DFT results

SrPbO3 (strontium lead oxide) [No. 62]
functional: HSE06
theoretical VBM–CBM gap: 2.4 eV
observed: band gap 1.76 eV (optical)

Ta3SiTe6 [No. 62], (010)-oriented surface
functional: r2SCAN
non-dissociative H2O adsorption energy with the r2SCAN functional: -0.10 eV